DFT results

formula & symmetry & system & theory & volume [A^3/atom] & measured \\
\hline
L11 PtPd & R$\bar{3}$m, No. 166 & P = 3 GPa & MACE-MPA-0 (machine-learned potential) & 15.2 & - \\
CdZnSeTe & Pm, No. 6 & biaxially strained by -1% in the (001) plane & PET-MAD-S 1.6+D3(BJ) (machine-learned potential) & 27.7 & - \\
RuCo$_2$NiSi$_8$ & R3m, No. 160 & [11$\bar{2}$0] axis strained uniaxially by -4.5% & GGA-PBEsol & 13.0 & - \\
AgInCr$_4$Se$_8$ & F$\bar{4}$3m, No. 216 & biaxially strained by -0.75% in the (111) plane & GGA-PBEsol & 21.3 & - \\
CoAl$_2$ & P$\bar{3}$m1, No. 164 & - & GGA-PBE & 13.7 & - \\
rocksalt SnSb & Fm$\bar{3}$m, No. 225 & biaxially strained by +2% in the (001) plane & GGA-PBEsol & 29.0 & unstrained SnSb (Fm-3m): volume = 28.79 Å³/atom (diffraction) \\
fcc Rh & - & - & rSCAN & 13.7 & volume = 13.75 Å³/atom (diffraction) \\
Fe4SnSi3 & R3 & - & GGA-PBE & 12.5 & - \\
Na$_2$GeO$_3$ & Cmc2$_1$, No. 36 & biaxially strained by +0.75% in the (001) plane & SevenNet-l3i5 (machine-learned potential) & 14.5 & unstrained Na2GeO3 (Cmc21): volume = 13.83 Å³/atom (diffraction) \\
PbSnSeTe & P4/mmm, No. 123 & [110] axis strained uniaxially by +1% & GGA-PBEsol & 30.3 & - \\
Al4TeSe2S & P3m1 & -0.75% biaxial strain in the (0001) plane & CHGNet 0.3.0+D3(BJ) (machine-learned potential) & 23.4 & - \\
YAl4N5 & C2/m & - & GGA-PBEsol & 9.7 & - \\